Calculated properties

When Hf3VCN3 (I4mm) (+1% biaxial strain in the (001) plane, other dimensions held) is calculated with DFT-PBE (remark: doubtful), the density of states within about 0.2 eV of the Fermi level is 0.465 states/eV per atom, the energy relative to the unstrained cell is 4.555 meV/atom and the mean in-plane stress, positive in tension is 6.357 GPa.

We ran BLYP on PtAuSn2 (P-3m1) and found that its density of states within about 0.2 eV of the Fermi level is 0.443 states/eV per atom and its mean Fermi velocity is 7.118 10⁵ m/s.

When GdRu2Ge2 (I4/mmm) (using the GdRu2Si2 cell parameters) is calculated with DFT-r2SCAN, the density of states within about 0.2 eV of the Fermi level is 0.467 states/eV per atom, the spin polarisation near the Fermi level is -5.78 % and the largest spin moment on one atom is 6.832 μB.

We ran DFT-r2SCAN on YPtCu4 (F-43m) and found that its density of states within about 0.2 eV of the Fermi level is 0.574 states/eV per atom.

When InBPAs (Pmm2) is calculated with r2SCAN+D3(BJ) (remark: doubtful), the density of states within about 0.2 eV of the Fermi level is 0.035 states/eV per atom.

We ran DFT-PBEsol on PbBiInTe4 (I-4m2) (remark: doubtful) and found that its density of states within about 0.2 eV of the Fermi level is 0.287 states/eV per atom.

We ran DFT-r2SCAN on NbP (P-6m2) (using the MoP cell parameters) and found that its density of states within about 0.2 eV of the Fermi level is 0.256 states/eV per atom and its mean Fermi velocity is 3.851 10⁵ m/s.

When ZrVC2 (P4/mmm) is calculated with DFT-PBEsol, the density of states within about 0.2 eV of the Fermi level is 0.469 states/eV per atom, the mean Fermi velocity is 4.108 10⁵ m/s, the shear modulus (Hill average) is 179.0 GPa, the Young's modulus (Hill average) is 436.4 GPa, the elastic constant C11 is 487.5 GPa and the elastic constant C12 is 169.5 GPa.

When Nb2AsP (Imm2) (+2% biaxial strain in the (001) plane, other dimensions held) is calculated with AM05 (remark: doubtful), the density of states within about 0.2 eV of the Fermi level is 0.181 states/eV per atom.

We ran DFT-PBEsol on LaRu3Si2 (P6/mmm) (-1.5% axial strain in the [0001] direction) and found that its density of states within about 0.2 eV of the Fermi level is 0.882 states/eV per atom.

We ran DFT-PBE on C15 Laves phase BaPd2 (Fd-3m) (using the BaRh2 cell parameters) (remark: doubtful) and found that its density of states within about 0.2 eV of the Fermi level is 0.219 states/eV per atom.

We ran PW91 on AlBAsSb (R3m) (-0.75% biaxial strain in the (0001) plane) and found that its density of states within about 0.2 eV of the Fermi level is 0.183 states/eV per atom and its mean Fermi velocity is 3.941 10⁵ m/s.

We ran DFT-PBE on W2SiGe (Pmmm) and found that its density of states within about 0.2 eV of the Fermi level is 0.687 states/eV per atom and its mean Fermi velocity is 6.256 10⁵ m/s.

When NaFeAs (P4/nmm) (+2% uniaxial strain along [001], other dimensions held) is calculated with revPBE (remark: doubtful), the density of states within about 0.2 eV of the Fermi level is 0.515 states/eV per atom.

When W4Mo3 (Fmmm) (+0.5% biaxial strain in the (001) plane) is calculated with DFT-PBEsol, the density of states within about 0.2 eV of the Fermi level is 0.533 states/eV per atom, the energy relative to the unstrained cell is 1.144 meV/atom and the mean in-plane stress, positive in tension is 2.577 GPa.

We ran DFT-PBE on CoPd (P3m1) (+2% (11-20) biaxial strain) and found that its density of states within about 0.2 eV of the Fermi level is 1.217 states/eV per atom, its spin polarisation near the Fermi level is -63.51 %, its largest spin moment on one atom is 2.010 μB, its energy relative to the unstrained cell is 9.257 meV/atom and its mean in-plane stress, positive in tension is 5.781 GPa. In the lab, unstrained Co0.5Pd0.5 (alloy, Fm-3m) shows an ordered moment of 1.97 μB (for Co, magnetic diffuse neutron scattering).

We ran DFT-r2SCAN on Si4C (Cm) (+0.5% (0001) biaxial strain) and found that its density of states within about 0.2 eV of the Fermi level is 0.083 states/eV per atom.

We ran DFT-PBEsol on a nanosheet of VNbS4 and found that its density of states within about 0.2 eV of the Fermi level is 0.865 states/eV per atom.

We ran optB88-vdW on La2Co3 (Cmce) and found that its density of states within about 0.2 eV of the Fermi level is 0.884 states/eV per atom, its spin polarisation near the Fermi level is -27.26 % and its largest spin moment on one atom is 0.696 μB. Measurements on it find an ordered moment of 0.35 μB (powder, for Co, neutron diffraction).

When LaYTi2O6 (P4/mmm) (on the lattice of LaYAl2O6) is calculated with DFT-PBE, the density of states within about 0.2 eV of the Fermi level is 0.357 states/eV per atom.

When HfZr2MoC2N2 (Cm) is calculated with DFT (LDA), the density of states within about 0.2 eV of the Fermi level is 0.503 states/eV per atom.

We ran AM05 on C15 CaPd2 (Fd-3m) and found that its density of states within about 0.2 eV of the Fermi level is 0.584 states/eV per atom.

When PtAuCu2Zn4 (Pmmm) is calculated with WC, the density of states within about 0.2 eV of the Fermi level is 0.269 states/eV per atom.

When CoNi2Cu (C2/m) (-1% (001) biaxial strain) is calculated with DFT-PBE, the density of states within about 0.2 eV of the Fermi level is 1.018 states/eV per atom, the mean Fermi velocity is 2.690 10⁵ m/s, the spin polarisation near the Fermi level is -66.54 % and the largest spin moment on one atom is 1.699 μB.